Crystal; Space group; Case; Theory; Remark; Result; experiment
AuLiO; Fddd, orthorhombic; at 20 GPa; GGA-PBE; -; calculated band gap Eg 0.00 eV; -
Ni4SiGe3; Pm, monoclinic; -; WC; -; density of electronic states g(E) within roughly 0.2 eV on either side of the Fermi level 0.283 states/eV per atom; -
strontiofluorite (SrF2); -; +1.6% biaxial strain in the (110) plane; GGA-PBE; doubtful; directionally averaged hole effective mass (harmonic mean) 2.216 m_0; -
W2CO; Cc, monoclinic; at 6 GPa; GGA-PBE; -; "distance from O to its farthest first-shell neighbor 2.370 angstrom; volume strain εV -2.151 %"; -
ReSSe; P-3m1, trigonal; on the lattice of WSSe; DFT-LDA; -; calculated band gap Eg 0.00 eV; unstrained ReSSe (alloy, P-1): optical gap 1.39 eV (exciton peak in optical absorption)
PdGeAs; F-43m, cubic; on the lattice of NiGeAs; GGA-PBE; without LO-TO splitting; highest optical phonon frequency at Γ 217 1/cm; -
PtS2; -; 2D sheet; DFT-LDA; -; average two-dimensional elastic modulus E2D 82.90 N/m; -
ZrCaO3; P4mm, tetragonal; -; GGA-PBE; doubtful: the cell is unstable against strain in DFT; "elastic constant C11 215.1 GPa; elastic constant C12 53.87 GPa; elastic constant C13 81.89 GPa; elastic constant C33 79.31 GPa; elastic constant C44 -31.10 GPa"; -